Simulation summary

* ZnSnO2 (P4mm, No. 99), 4.5 GPa: r2SCAN+rVV10 lattice parameter along the a axis 3.776 Å, c-axis lattice parameter 4.113 Å, calculated density 6.117 g/cm^3, ⟨dNN⟩ 2.034 Å, d_min(O–first shell) 1.986 Å, largest O–ligand distance in the first coordination shell 2.175 Å
* TiSnS2Se2, sheet: GGA-PBE lattice parameter along the a axis 3.578 Å, lattice parameter b 6.507 Å, ⟨dNN⟩ 2.544 Å, thickness between the outermost atoms 3.253 Å, d_min(Ti–first shell) 2.460 Å, largest Ti–ligand distance in the first coordination shell 2.623 Å
* TlAgI2 (I4/mcm, No. 140), (001) biaxial strain, ε = -1%: GGA-PBEsol lattice parameter along the a axis 8.124 Å, c-axis lattice parameter 7.646 Å, calculated density 7.451 g/cm^3, ⟨dNN⟩ 3.004 Å, d_min(I–first shell) 2.826 Å, largest I–ligand distance in the first coordination shell 2.826 Å [measured: unstrained TlAgI2 (I4/mcm): a = 8.35, c = 7.66 Å (300 K, X-ray diffraction)]
* NbNaO3 (R3c, No. 161): GGA-PBEsol lattice parameter along the a axis 5.489 Å, c-axis lattice parameter 13.72 Å, calculated density 4.563 g/cm^3, ⟨dNN⟩ 1.995 Å [measured: a = 5.486, c = 13.73 Å (84 K, diffraction); NbNaO3 (lueshite, Pbcm): density 4.44 g/cm³]
* YCsO2 (P6_3/mmc, No. 194), 1.5 GPa: GGA-PBEsol lattice parameter along the a axis 3.484 Å, c-axis lattice parameter 13.40 Å, calculated density 5.984 g/cm^3, ⟨dNN⟩ 2.477 Å, d_min(Cs–first shell) 3.007 Å, largest Cs–ligand distance in the first coordination shell 3.007 Å
* FeMnB8 (P2/m, No. 10), under uniaxial strain of -3% in the [001] direction: GGA-PBE lattice parameter along the a axis 4.585 Å, lattice parameter b 2.998 Å, c-axis lattice parameter 5.148 Å, calculated density 4.629 g/cm^3, ⟨dNN⟩ 1.735 Å, d_min(Fe–first shell) 1.969 Å
* Zr2NbGaH6 (Amm2, No. 38), 1.5 GPa: rVV10 lattice parameter along the a axis 5.985 Å, lattice parameter b 3.199 Å, c-axis lattice parameter 11.06 Å, calculated density 5.510 g/cm^3, ⟨dNN⟩ 1.999 Å, ⟨d⟩ from the Ga site to its 6 NNs 2.185 Å
* NaZn2 (P6/mmm), at 16 GPa: GGA-PBEsol lattice parameter along the a axis 4.367 Å, c-axis lattice parameter 2.561 Å, calculated density 6.037 g/cm^3, ⟨dNN⟩ 2.534 Å, d_min(Na–first shell) 2.561 Å, largest Na–ligand distance in the first coordination shell 2.828 Å
* cubic SnSrO3 (Pm-3m, No. 221), 12 GPa: GGA-PBE lattice parameter along the a axis 4.012 Å, calculated density 6.539 g/cm^3, ⟨dNN⟩ 2.172 Å, ⟨d⟩ from the Sn site to its 6 NNs 2.006 Å [measured: SnSrO3 (orthorhombic, Pnma) at ambient pressure: density 6.56 g/cm³ (powder, X-ray density)]
* HfZrS2Se2 (P3m1), +1.2% biaxial strain in the (0001) plane: PBE+D3(BJ) lattice parameter along the a axis 3.715 Å, c-axis lattice parameter 11.74 Å, calculated density 5.820 g/cm^3, ⟨dNN⟩ 2.597 Å, d_min(Zr–first shell) 2.557 Å, largest Zr–ligand distance in the first coordination shell 2.698 Å
* Ga2In2PAs3 (Cm, No. 8): GGA-PBEsol lattice parameter along the a axis 13.72 Å, lattice parameter b 4.111 Å, c-axis lattice parameter 7.123 Å, calculated density 5.243 g/cm^3, ⟨dNN⟩ 2.477 Å, interaxial angle β in the conventional cell 99.96 °
* AlGdO3 (R-3c, No. 167): GGA-PBE lattice parameter along the a axis 5.337 Å, c-axis lattice parameter 12.85 Å, calculated density 7.298 g/cm^3, ⟨dNN⟩ 1.990 Å, d_min(O–first shell) 1.911 Å, largest O–ligand distance in the first coordination shell 1.911 Å [measured: AlGdO3 (perovskite, Pnma): density 7.4 g/cm³ (theoretical full density)]
* ordered Cd0.25Zn0.75S (P3m1, No. 156), under uniaxial strain of +2.4% in the [1-100] direction: GGA-PBEsol lattice parameter along the a axis 3.915 Å, c-axis lattice parameter 12.68 Å, calculated density 4.383 g/cm^3, ⟨dNN⟩ 2.341 Å, d_min(S–first shell) 2.310 Å, largest S–ligand distance in the first coordination shell 2.508 Å
* Zn7Se2Te5 (R3m, No. 160), (0001) biaxial strain, ε = -2.4%: GGA-PBE lattice parameter along the a axis 4.186 Å, c-axis lattice parameter 74.41 Å, calculated density 5.532 g/cm^3, ⟨dNN⟩ 2.565 Å, d_min(Zn–first shell) 2.480 Å, largest Zn–ligand distance in the first coordination shell 2.674 Å
* PtHfSi2 (Pmc2_1, No. 26), (010) biaxial strain, ε = -1.2%: r²SCAN lattice parameter along the a axis 3.236 Å, lattice parameter b 6.762 Å, c-axis lattice parameter 5.965 Å, calculated density 10.93 g/cm^3, ⟨dNN⟩ 2.537 Å, d_min(Pt–first shell) 2.463 Å
* Nb4HfC5 (R-3m, No. 166): GGA-PBE lattice parameter along the a axis 3.193 Å, c-axis lattice parameter 39.05 Å, calculated density 8.815 g/cm^3, ⟨dNN⟩ 2.248 Å, d_min(Nb–first shell) 2.231 Å, largest Nb–ligand distance in the first coordination shell 2.263 Å